DFT results

Experiment gives C6H16CaN14O10 (P-1) a volume of 10.54 Å³/atom (116 K, diffraction). r2SCAN+rVV10 gives C6H16CaN14O10 (P-1) a cell volume per atom of 10.1 Å^3/atom. r2SCAN gives EuYbCu$_2$Sb$_2$ (P$\bar{3}$m1, trigonal) a cell volume per atom of 23.5 Å^3/atom. r2SCAN+rVV10 predicts that Na$_3$BaSr$_2$As$_2$P (Amm2, orthorhombic) has a cell volume per atom of 27.2 Å^3/atom. r2SCAN+U gives Na3Ni3IO8 (R-3m) a cell volume per atom of 11.7 Å^3/atom. r2SCAN predicts that MgNi$_2$Ga$_2$ (P4/mbm, tetragonal) has a cell volume per atom of 13.5 Å^3/atom. r2SCAN predicts that Sc$_4$Ga$_3$ (R$\bar{3}$, rhombohedral) has a cell volume per atom of 19.5 Å^3/atom. r2SCAN predicts that ZrTiFe$_2$ (P4/mmm, tetragonal) has a cell volume per atom of 15.2 Å^3/atom. r2SCAN+rVV10 predicts that YGeTe4 (Cmc21) has a cell volume per atom of 31.8 Å^3/atom. r2SCAN gives Ag2MnS3 (Cc) a cell volume per atom of 21.6 Å^3/atom. r2SCAN predicts that Zr$_6$VIr$_5$ (Cmmm, orthorhombic) has a cell volume per atom of 17.7 Å^3/atom. r2SCAN gives La2Th (I4/mmm) a cell volume per atom of 35.3 Å^3/atom. r2SCAN predicts that Sr$_2$Ag$_4$Zn$_3$ (Fmmm, orthorhombic) has a cell volume per atom of 21.1 Å^3/atom.